Simulation summary

Task: estimate the r2SCAN result for rhombohedral LaY₂Cu₂Al₇ intermetallic [R3̄m, rhombohedral].
Answer: electron-phonon coupling parameter λ_ep 0.29, Σλ_ν/λ for the three lowest phonon branches (ν = 1–3) 14 %, SC transition temperature (Tc) 0.00 K, superconducting Tc from anisotropic theory 0.00 K, electronic specific heat coefficient γ including electron-phonon enhancement 16 mJ/(K² mol of formula units) and density of states at the Fermi level for both spins 0.45 per eV per atom

Q: What does r2SCAN give for tetragonal lanthanum rhodium germanide LaRhGe₃ [I4mm, tetragonal]?
A: The electron-phonon coupling parameter λ_ep is 0.37, the Σλ_ν/λ for the three lowest phonon branches (ν = 1–3) is 24 %, the SC transition temperature (Tc) is 0.14 K, the superconducting Tc from anisotropic theory is 0.17 K, the T_c^McMillan is 0.17 K and the superconducting transition temperature from the Allen–Dynes formula is 0.17 K.
As measured, it has an electron–phonon coupling constant of 0.34 (body-centred tetragonal, non-centrosymmetric, single crystal, by McMillan's formula, specific heat with McMillan inversion) and a superconducting temperature of 0.39 K (by heat capacity, on a single crystal).

Task: estimate the r2SCAN result for tetragonal LaPdGa₆ intermetallic [P4/mmm, tetragonal].
Answer: electron-phonon coupling parameter λ_ep 0.47, Σλ_ν/λ for the three lowest phonon branches (ν = 1–3) 28 %, SC transition temperature (Tc) 0.56 K, superconducting Tc from anisotropic theory 0.56 K, T_c^McMillan 0.66 K and superconducting transition temperature from the Allen–Dynes formula 0.68 K

Q: What does PBEsol give for tetragonal manganese aluminum germanide Mn₆AlGe [P4/mmm, tetragonal]?
A: The minority-spin electron-phonon coupling constant λ is 1.29 and the electron–phonon transport coupling constant λ_tr for minority-spin carriers is 1.03.